Hg3ZnBr4 (P-1) by r²SCAN+D4 -> formation energy per atom -0.61 eV per atom
Lu2TiRe2Si4 (P21/c) by DFT (PBE) -> total magnetic moment per atom 0.00 μB/atom
Cs2TlI7 (I4/mmm) by r²SCAN+rVV10 -> cell volume per atom 50.2 A^3/atom
MnP-type PdSi (Pnma) by DFT (PBE) -> shear modulus of elasticity 58 GPa, elastic modulus (E) 154 GPa
K3CuGe4 (P-4m2) by DFT (PBE) -> theoretical E_gap 0.12 eV
V2WRu (Fm-3m) by r2SCAN meta-GGA -> cell volume per atom 13.8 A^3/atom
TlAgCdTe2 (I-4m2) by r²SCAN+rVV10 -> theoretical E_gap 0.66 eV
Na4CoO4 (P-421c) by r2SCAN meta-GGA -> theoretical E_gap 1.21 eV
MgSiF6 (R-3) by G0W0 from r²SCAN -> theoretical Eg,dir − Eg (G0W0, no excitonic effects) 0.00 eV
ThSe2 (Pnma) by HSE06 hybrid DFT -> theoretical E_gap 1.23 eV
BaLa2MnS5 (I4/mcm) by r2SCAN meta-GGA -> cell volume per atom 24.7 A^3/atom [observed: volume 24.61 Å³/atom (diffraction)]
La2O2Te (I4/mmm) by r2SCAN meta-GGA -> mass density 6.47 g cm⁻³, energy above the convex hull of competing phases -219 meV/atom, E_coh per atom 6.47 eV per atom
Cs2AgO (C2/m) by HSE06 hybrid DFT -> theoretical direct gap Eg^dir 1.72 eV
Ba3Fe2PoO5 (P4/mmm) by r2SCAN meta-GGA -> formation energy per atom -2.22 eV per atom
LiBa4Sb3O12 (Im-3m) by r2SCAN meta-GGA -> formation energy per atom -2.38 eV per atom
Os2HfSn (Fm-3m) by r2SCAN meta-GGA -> cell volume per atom 16.7 A^3/atom
Ba5Mn2O9 (Imm2) by r²SCAN+U -> largest local moment 2.56 μB, Js 0.00 T, energy by which FM order is favored over the best competing order -3 meV per magnetic atom
Sr2P2Se6 (P21/c) by HSEsol -> theoretical E_gap 3.16 eV
CsCuCl3 (C2/c) by r2SCAN meta-GGA -> theoretical E_gap 1.01 eV [observed: CsCuCl3 (perovskite): optical gap 2.2 eV (film, direct, UV-Vis Tauc plot)]
Cs3TeI (R3c) by r2SCAN meta-GGA -> formation energy per atom -1.38 eV per atom
KFeS2 (C2/c) by r2SCAN meta-GGA -> mass density 2.64 g cm⁻³, energy above the convex hull of competing phases -62 meV/atom, E_coh per atom 3.90 eV per atom [observed: density 2.56 g/cm³]
Li11Mn5SbO18 (Fdd2), metal: Li, role: cathode by r²SCAN+U -> average voltage vs. Li down to 1.5 V 1.87 V, lithium storage capacity with a lower cutoff voltage of 1.5 V 176 mAh/g, volume change on Li uptake down to 1.5 V 17 %
MgVICl3 (C2/m) by r²SCAN+U -> cell volume per atom 27.0 A^3/atom
Ta3B3C (Cmcm) by r2SCAN meta-GGA -> mass density 13.51 g cm⁻³, energy above the convex hull of competing phases 8 meV/atom, E_coh per atom 7.91 eV per atom, D(EF) 0.20 per eV per atom